MACE-MPA-0 (machine-learned potential) gives Pb₃BaO₄ (Cmmm) a volume of 19.3 Å³/atom.
HSE03 predicts that CsRbCu2F6 (I422) (at 4 GPa) has a computed band gap of 0.00 eV.
GGA-PBEsol gives B₅AlN₄Sb₂ (R3) a volume of 10.9 Å³/atom.
LDA predicts that C₇H₄Cl₂O (P2₁) (remark: doubtful: it includes the strain energy of another functional's geometry) has an energy of formation of -0.18 eV/atom.
GGA-PBEsol predicts that CdBe4S2Se3 (I-4m2) has a lowest optical phonon at the zone centre (negative if imaginary) of 47.66 cm⁻¹.
HSE06+D3(BJ) gives C₅H₁₃N₃O₃ (P1̄) (+1% equibiaxial strain in (001)) a volume of 9.1 Å³/atom. Measurements on unstrained C5H13N3O3 (P-1) find a volume of 9.02 Å³/atom (120 K, diffraction).
EAM (force field) gives TiCoCu (I4mm) (remark: doubtful: it relaxed to a cell whose proportions differ from the given one's by over 8%) an elastic constant C11 of 126.4 GPa, an elastic constant C12 of 131.0 GPa, an elastic constant C13 of 118.8 GPa, an elastic constant C33 of 148.4 GPa and an elastic constant C44 of 85.72 GPa.
GGA-PBEsol gives GaHf₄GeB₂ (P6̄m2) (using the Hf₄GaGeC₂ cell parameters) a density of states within about 0.2 eV of the Fermi level of 0.560 states/eV per atom, a shear modulus (Hill average) of 85.11 GPa, a Young's modulus (Hill average) of 218.0 GPa, an elastic constant C11 of 264.6 GPa, an elastic constant C12 of 120.9 GPa and an elastic constant C13 of 114.9 GPa.